r²SCAN predicts that RbTaO3 (space group #63) has a net spin moment of 0.00 Bohr magnetons per atom.
r²SCAN gives Ag2NiCl6 (space group #12) a net spin moment of 0.04 Bohr magnetons per atom.
r²SCAN+U predicts that CaCo3V4O12 (space group #148) (remark: the magnetic order is undecided) has a net spin moment of 0.35 Bohr magnetons per atom.
r²SCANh gives perovskite CaPbO3 a net spin moment of 0.00 Bohr magnetons per atom.
r²SCAN+D4 gives Si5N2S2Cl10 (space group P1) a net spin moment of 0.00 Bohr magnetons per atom.
HSE predicts that Na3ReO5 (space group #152) has a net spin moment of 0.00 Bohr magnetons per atom.
r²SCAN+rVV10 gives EuZnPBr (space group R-3m) (remark: the magnetic order is undecided) a net spin moment of 1.75 Bohr magnetons per atom.
r²SCAN gives RbIr2Ge2 (space group #139) a net spin moment of 0.00 Bohr magnetons per atom.
GGA-PBE predicts that CrN (space group #187) has a net spin moment of 0.00 Bohr magnetons per atom.
r²SCAN predicts that TaO(AsO4) (space group #85) has a net spin moment of 0.00 Bohr magnetons per atom.
r²SCAN predicts that RbCuF3 (space group #20) has a net spin moment of 0.00 Bohr magnetons per atom.
GGA-PBE predicts that W2Fe3Ni (space group #194) has a net spin moment of 0.00 Bohr magnetons per atom.
r²SCAN gives CuMgGeO4 (space group #74) a net spin moment of 0.00 Bohr magnetons per atom.
As measured, BaFeO3 (Pm-3m) has a saturation moment per atom of 0.7 μB (cubic perovskite, powder, in a saturating field, magnetisation). r²SCAN+U predicts that cubic BaFeO3 has a net spin moment of 0.80 Bohr magnetons per atom.
GGA-PBE predicts that NbMoB2 (space group #38) has a net spin moment of 0.00 Bohr magnetons per atom.
GGA-PBE predicts that CsCeCuTe3 (space group Cmcm) has a net spin moment of 0.00 Bohr magnetons per atom.
r²SCAN+U predicts that Na4FeO2Cl3 (space group #10) has a net spin moment of 0.00 Bohr magnetons per atom.
GGA-PBEsol predicts that NaRhAs (space group P21/c) has a net spin moment of 0.00 Bohr magnetons per atom.
r²SCAN+rVV10 predicts that CoP3 (space group Im-3) has a net spin moment of 0.00 Bohr magnetons per atom.
r²SCAN predicts that YSeF (space group #131) has a net spin moment of 0.00 Bohr magnetons per atom.
r²SCAN gives Gd3Au4Cd (space group Im-3m) a net spin moment of 0.93 Bohr magnetons per atom.
r²SCAN+rVV10 predicts that CsYMgTe3 (space group #63) has a net spin moment of 0.00 Bohr magnetons per atom.
r²SCAN predicts that CsBrF (space group #139) has a net spin moment of 0.00 Bohr magnetons per atom.
r²SCAN gives LaCoNiP2 (space group #119) a net spin moment of 0.34 Bohr magnetons per atom.